{"formula": "wolframite-type GaO₄Ta", "sg": "P2/c", "xc": "hybrid DFT (HSE06)", "average volume per atom [Å3/atom]": 10.6}
{"formula": "BeTiN2", "sg": "P3m1", "xc": "DFT (r2SCAN)", "average volume per atom [Å3/atom]": 8.8}
{"formula": "(331) AlNbPt surface", "sg": "F-43m", "xc": "DFT (r2SCAN)", "remark": "may be polar", "surface energy γ [J/m2]": 2.32}
{"formula": "stibioclaudetite (AsO₃Sb)", "xc": "r2SCAN+rVV10", "interlayer slip barrier per unit area [meV/Å^2]": 8.26, "sliding barrier ΔE_slide (larger value if there are two inequivalent gaps) [meV/Å^2]": 8.26}
{"formula": "SnGe5As2", "sg": "R3m", "xc": "r2SCAN+rVV10", "average volume per atom [Å3/atom]": 23.8}
{"formula": "Cu₂S₇Th₃", "sg": "P6₃", "xc": "hybrid DFT (HSE06)", "theoretical minimum direct band gap [eV]": 2.21, "theoretical band-gap energy (incl. SOC) [eV]": 1.81}
{"formula": "(102) Li₂MgP₂Zn surface", "sg": "I-42d", "xc": "DFT (r2SCAN)", "surface energy γ [J/m2]": 0.75}
{"formula": "AlGe₃O₉Sc", "sg": "P-1", "case": "neutral O vacancy", "xc": "DFT (r2SCAN)", "net moment change per monovacancy (ΔM_vac) [Bohr magnetons]": 0.00}
{"formula": "BiIn₃O₆", "sg": "Ia-3", "xc": "hybrid DFT (HSE06)", "theoretical minimum direct band gap [eV]": 2.61, "theoretical band-gap energy (incl. SOC) [eV]": 2.59}
{"formula": "Ta4Si3O16", "sg": "I-43m", "xc": "DFT (r2SCAN)", "calculated density [g cm⁻³]": 6.69, "energy above the convex hull of competing phases [meV/atom]": 60, "crystal binding energy relative to isolated atoms [eV/atom]": 6.97}
{"formula": "AlO₈Ti₃", "sg": "Pmmn", "xc": "hybrid DFT (HSE06)", "theoretical bandgap [eV]": 1.50}
{"formula": "alpha-NaO₃V", "sg": "C2/c", "xc": "r2SCAN+U", "calculated density [g cm⁻³]": 2.92, "energy above the convex hull of competing phases [meV/atom]": -44, "measured": "density = 2.91 g/cm³ (α, monoclinic, single crystal, calculated from measured cell, X-ray density)"}
{"formula": "AgGaTe₂", "sg": "Pna2₁", "xc": "r2SCAN+rVV10", "calculated density [g cm⁻³]": 5.95, "energy above the convex hull of competing phases [meV/atom]": -21, "crystal binding energy relative to isolated atoms [eV/atom]": 3.10, "measured": "AgGaTe2 (I-42d): cohesive energy = 2.81 eV per atom (mass spectrometry); AgGaTe2 (chalcopyrite, I-42d): density = 6.05 g/cm³ (X-ray)"}
{"formula": "Ca₂₃O₄₈PoW₇Zr", "sg": "P-1", "xc": "r2SCANh", "magnetic moment [μ_B/atom]": 0.00}
{"formula": "Co₂PaZn", "sg": "P6₃/mmc", "xc": "DFT (r2SCAN)", "average volume per atom [Å3/atom]": 15.5}
{"formula": "alamosite (O₃PbSi)", "xc": "r2SCAN+rVV10", "K_0 [GPa]": 55, "measured": "bulk modulus = 52 GPa (synchrotron X-ray diffraction in a diamond anvil cell with helium)"}